{"formula": "γ-nickel orthosilicate", "xc": "r2SCAN+U, at 300 K with vibrations", "finite-temperature volume V at 300 K (r²SCAN+U, vibrations included) [Å³ per atom]": 9.44, "expt.": "volume = 9.30 Å³/atom (296 K, diffraction)"}